DFT results

- ordered In0.875Al0.125N (Cm, monoclinic): MACE-MPA-0+D3(BJ) (machine-learned potential) volume 15 Å³/atom
- Ca4Te3Se (Pm-3m): GGA-PBE volume 31 Å³/atom
- rock-salt RbBr (Fm-3m, cubic), (001)-plane biaxial strain: -1%: GGA-PBEsol volume 39 Å³/atom [experiment: unstrained RbBr (Fm-3m): volume 40.65 Å³/atom (diffraction)]
- Ti4CrAlN2 (P-6m2, hexagonal), +0.5% axial strain in the [0001] direction: GGA-PBEsol volume 13 Å³/atom
- ordered PbSe0.75S0.25 (Pm-3m, cubic): MACE-MPA-0 (machine-learned potential) volume 30 Å³/atom
- LuHfNbAl (Pmm2, orthorhombic): GGA-PBE volume 21 Å³/atom
- cubic perovskite PbSnO3 (Pm-3m, cubic), P = 4 GPa: DFT-LDA volume 13 Å³/atom [experiment: PbSnO3 (Fd-3m) at ambient pressure: volume 15.39 Å³/atom (diffraction)]
- Ba2SrCr6O15 (C2, monoclinic): PBE+U volume 13 Å³/atom
- PtSTe (F-43m, cubic): PW91 volume 26 Å³/atom
- Ba2YTaO6 (Fm-3m, cubic), +2% axial strain in the [110] direction: PET-OMat-S (machine-learned potential) volume 16 Å³/atom
- Co2Mn3SbO8 (R-3m): PBE+U volume 12 Å³/atom
- AlVRe2 (F-43m, cubic): DFT-LDA volume 14 Å³/atom
- In2NP (P-3m1, trigonal): PET-OMat-S (machine-learned potential) volume 17 Å³/atom
- PdNi3Ge2Si2 (Pm, monoclinic): GGA-PBEsol volume 13 Å³/atom
- ordered AlP0.5As0.5 (Pmn21, orthorhombic): PBEsol+D3(BJ) volume 21 Å³/atom
- Ba2FeTaO6 (P4/mmm): GGA-PBE (remark: not the ground state) volume 14 Å³/atom
- Ag4InGe (P-6m2, hexagonal): PET-OMat-S (machine-learned potential) volume 19 Å³/atom
- TiO2(B) (C2/m): AM05 volume 12 Å³/atom [experiment: TiO2 (P42/mnm): volume 10.38 Å³/atom (diffraction)]
- ZnSiN2 (R-3m), -2% biaxial strain in the (0001) plane: SevenNet-l3i5 (machine-learned potential) volume 9 Å³/atom
- LaSnPt2 (P4/mmm, tetragonal): PET-MAD-S 1.6 (machine-learned potential) volume 21 Å³/atom
- Ta3W2C5 (C2/m): GGA-PBEsol volume 11 Å³/atom
- ε-Co3N: GGA-PBE volume 10 Å³/atom
- Ni2Hg3P10 (R3m, rhombohedral): GGA-PBE volume 19 Å³/atom
- CoAuIn2 (Cmmm, orthorhombic), (100)-plane biaxial strain: +2%: PET-OMat-S (machine-learned potential) volume 21 Å³/atom